Computed values

Crystal, Symmetry, System, Theory, Result, expt.
Rb4ZnTe5 (rubidium zinc telluride), C2/c, -, r2SCAN+rVV10, theoretical least direct gap 1.66 eV, -
Dy3SbO6, I2_13, -, r²SCAN, density 7.75 g/cm³; energy above competing phases 129 meV/atom, -
indium sulfide (In2S3), Pbcn, -, PBEsol, volume 21.2 Å³ per atom, In2S3 (R-3c): volume = 21.83 Å³/atom (diffraction)
ReSiB, I4mm, -, r²SCAN, formation energy -0.12 eV per atom, -
Cu2InGaPb4 intermetallic, Ima2, (100) face, r²SCAN, work function 3.85 eV, -
MgB2C2, Cmce, -, r2SCAN+rVV10, volume 9.5 Å³ per atom, -
TiCr2 intermetallic, P4/nmm, (001) face, r²SCAN, work function 3.67 eV, -
NaCuS (sodium copper sulfide), P6_3/mmc, -, DD-r2SCANH with spin-orbit coupling, excess of the least direct gap over the band gap by DD-r2SCANH 0.00 eV, -